Calculated properties

PdTeO4 (space group C2/c, monoclinic) by DFT (PBEsol) (remark: doubtful) => static εr 11.8
AlInO2 (space group I4mm), +1% uniaxial strain along [110] by r2SCAN meta-GGA => static εr 9.4
Ga5AlN6 (space group P3m1, trigonal) by DFT (PBEsol) => static εr 10.1
wolframite-type MgWO4 (space group P2/c), +1.6% biaxial strain in the (001) plane by DFT (PBEsol) => static εr 14.1 [lab value: unstrained MgWO4 (P2/c): static permittivity = 18 (298 K, eps22 component, 5-500 kHz)]
SrTaF7 (space group P21/m) by DFT (PBEsol) => static εr 9.5
scheelite-type yttrium orthovanadate, -3% biaxial strain in the (100) plane, other dimensions held by r2SCAN meta-GGA => static εr 14.8 [lab value: unstrained YVO4 (I41/amd): static permittivity = 11.03 (polycrystal, microwave TE01δ resonator)]
LiTaN2 (space group R-3m, rhombohedral) by DFT (PBEsol) => static εr 127.6
NaGaSe2 (space group I-42d) by DFT (PBEsol) => static εr 9.5